| crystal | symmetry | case | functional | remark | total magnetic moment per atom [μ_B/atom] | experiment |
|---|---|---|---|---|---|---|
| layered Li2MnO3 | C2/m | - | PBE+U | - | 0.5 | - |
| tetragonal FeAu2Ni | P4/mmm, tetragonal | - | WC | - | 0.8 | - |
| hexagonal Ca3FeN3 | P63/m, hexagonal | +1% isotropic strain within the (0001) plane | r2SCAN meta-GGA | - | 0.0 | - |
| Mn2PtPd | Pmmm | +3.6% uniaxial strain along [100], other dimensions held | DFT (PBEsol) | - | 0.0 | - |
| hexagonal CeCuSn | P63mc, hexagonal | cell parameters taken from CeAgSn | r2SCAN meta-GGA | - | 0.3 | unstrained CeCuSn (P63mc): saturation moment per atom = 0.3333 μB (in a saturating field, 5 K, VSM magnetisation at 80 kOe) |
| tetragonal MnFePd3Ni3 | P-4m2, tetragonal | - | TPSS | - | 1.2 | - |
| orthorhombic Co3Ir | Pmm2, orthorhombic | - | DFT (PBEsol) | - | 1.2 | - |
| CrVO4-type PVO4 | - | uniaxially strained by -3.6% along [100] | DFT (PBEsol) | not the ground state | 0.3 | - |
| tetragonal CoNiSi2 | P4/mmm, tetragonal | cell parameters taken from CoPtSi2 | DFT (PBEsol) | - | 0.1 | - |
| orthorhombic Mn3O4 | Fdd2, orthorhombic | uniaxially strained by -2.4% along [001] | PBE+U | - | 0.0 | unstrained Mn3O4 (body-centred tetragonal, I41/amd): saturation moment per atom = 0.264 μB (0 K) |
| cubic FeCoZnSi | F-43m, cubic | pressurized to 9 GPa | DFT (PBE) | - | 0.9 | - |
| orthorhombic MnZnGeO4 | Pnma, orthorhombic | - | r2SCAN meta-GGA | - | 0.0 | - |
| cubic Ru2AlO4 | Fd-3m, cubic | - | r2SCAN meta-GGA | - | 0.1 | - |
| rhombohedral Mn4Co8AlSi3 | R-3m, rhombohedral | - | DFT (PBE) | - | 1.2 | - |
| orthorhombic MnFe2 | Fmmm, orthorhombic | -1.5% isotropic strain within the (001) plane | r2SCAN meta-GGA | - | 1.8 | - |
| rhombohedral Y2Mn5Co12 | R-3m, rhombohedral | - | DFT (PBE) | - | 0.9 | - |
| trigonal Sr5VCr4O14 | P-3m1, trigonal | - | r2SCAN meta-GGA | - | 0.0 | - |
| B2 NiGa | Pm-3m, cubic | cell parameters taken from NiAl | revTPSS | - | 0.0 | - |
| orthorhombic Fe2GaO4 | Imma, orthorhombic | -2.4% isotropic strain within the (001) plane | DFT (PBE) | - | 0.1 | unstrained Fe2GaO4 (spinel, Fd-3m): saturation moment per atom = 0.679 μB (quenched) |
| RhCoCuNi | Pmm2 | Pmm2 order with 50% unlike pairs | r2SCAN meta-GGA | - | 1.0 | - |
| orthorhombic W2Co6P3 | Pmmn, orthorhombic | - | DFT (PBE) | - | 0.2 | - |
| orthorhombic Fe4Co3Pt | Cmmm, orthorhombic | - | DFT (PBEsol) | - | 2.0 | - |
| rhombohedral NaVO2 | R-3m, rhombohedral | - | DFT (PBEsol) | not the ground state | 0.5 | - |
| orthorhombic Sr2MoVO6 | Fmm2, orthorhombic | - | r2SCAN meta-GGA | - | 0.0 | - |